Q: What does WC give for Li2PbGeS4 [No. 121]?
A: The calculated band-gap energy is 2.15 eV.
Experimentally, it has a band gap of 2.41 eV.

Q: What does r2SCANh give for chalcopyrite AgAlS2 [I-42d] (at 1.5 GPa)?
A: The calculated band-gap energy is 3.25 eV.
Experiment gives AgAlS2 (chalcopyrite, I-42d) at ambient pressure a band gap of 3.13 eV.

Q: What does HSE give for Hg2Mg2Se3Te [P-4m2]?
A: The calculated band-gap energy is 1.00 eV.

Task: estimate the AM05 result for MgCd2S2Te [No. 156] (under 1.5 GPa).
Answer: calculated band-gap energy 0.26 eV

Task: estimate the HSE result for CoI3 [No. 148].
Answer: calculated band-gap energy 1.63 eV

Q: What does r²SCAN give for YHfPt4Ga2 [No. 187]?
A: The calculated band-gap energy is 0.00 eV.

Q: What does revTPSS give for zircon-type bismuth vanadium tetraoxide (+4.5% axial strain along [001] at fixed cross-section)?
A: The calculated band-gap energy is 2.63 eV.

Q: What does B3LYP give for GaAl2B2N5 [No. 8]?
A: The calculated band-gap energy is 4.96 eV.

Q: What does WC give for CaLaPdZn [No. 38]?
A: The calculated band-gap energy is 0.00 eV.

Q: What does HSE give for gurimite (barium orthovanadate) (under 4 GPa)?
A: The calculated band-gap energy is 5.45 eV.
Measurements on Ba3V2O8 (R-3m) at ambient pressure find a band gap of 3.8 eV (powder, diffuse reflectance).

Task: estimate the HISS result for HfRuI6 [No. 162] (+1.5% (0001) biaxial strain).
Answer: calculated band-gap energy 3.01 eV

Task: estimate the GGA-PBEsol result for GaAl2As3 [No. 119] (+2% uniaxial deformation along [001]).
Answer: calculated band-gap energy 1.17 eV

Q: What does HSE give for BeCd3Te4 [No. 215]?
A: The calculated band-gap energy is 2.03 eV.

Q: What does DSH give for ScLaO3 [C2/c]?
A: The calculated band-gap energy is 6.79 eV.
Experiment gives ScLaO3 (Pnma) a band gap of 6.0 eV (onset of optical conductivity).

Task: estimate the sX-LDA result for HfTiSnPtSe8 [P2/m].
Answer: calculated band-gap energy 0.00 eV

Q: What does HSE give for Ca2ZnO3 [No. 164]?
A: The calculated band-gap energy is 4.77 eV.

Task: estimate the DFT-LDA result for VNb5N6 [No. 155].
Answer: calculated band-gap energy 0.00 eV

Q: What does HSEsol give for CaPd2Pt2Ag [No. 44]?
A: The calculated band-gap energy is 0.00 eV.

Task: estimate the GGA-PBEsol result for selenious anhydride (SeO2) [No. 92].
Answer: calculated band-gap energy 2.56 eV

Task: estimate the GGA-PBEsol result for Ba2CuAgCd2S5 [No. 8].
Answer: calculated band-gap energy 1.05 eV

Q: What does LC-ωPBE give for SnTiSi2O7 [No. 5] (in the SnZrSi2O7 lattice)?
A: The calculated band-gap energy is 7.81 eV.

Task: estimate the HSE result for magnesium carbodiimide (MgCN2) [No. 166].
Answer: calculated band-gap energy 5.15 eV

Q: What does HSE give for CaMg3H4N4 [No. 3]?
A: The calculated band-gap energy is 3.50 eV.

Q: What does N12 give for BiSbNb2O8 [No. 2]?
A: The calculated band-gap energy is 2.56 eV.

Q: What does r²SCAN give for B-V2O5 [C2/c] (+4.5% biaxial strain in the (010) plane, other dimensions held)?
A: The calculated band-gap energy is 1.60 eV.
When unstrained V2O5 (orthorhombic layered (Pmmn)) is measured, the optical gap is 2.3 eV (single crystal, 300 K, transmission EELS).

Q: What does HSE give for CaTlAlS4 [No. 63] (in the CaInAlS4 lattice)?
A: The calculated band-gap energy is 1.85 eV.

Q: What does r2SCAN+SOC give for Ba2Cd3AuGe4 [No. 21]?
A: The calculated band-gap energy is 0.00 eV.

Task: estimate the SCAN result for B2 iron monosilicide.
Answer: calculated band-gap energy 0.00 eV
When FeSi (B20 cubic chiral, P213) is measured, the band gap is 0.06 eV (single crystal, electrical resistivity).

Task: estimate the HSE result for Pb4SSe2Te [No. 10] (+0.8% (001) biaxial strain).
Answer: calculated band-gap energy 0.63 eV

Task: estimate the vdW-DF3-opt2 result for BaAg2GaS4 [No. 121].
Answer: calculated band-gap energy 0.00 eV

Q: What does HISS give for Ta3NbAsP3 [No. 8]?
A: The calculated band-gap energy is 0.00 eV.

Task: estimate the HSE result for Lu2Se3 [C2/c].
Answer: calculated band-gap energy 2.09 eV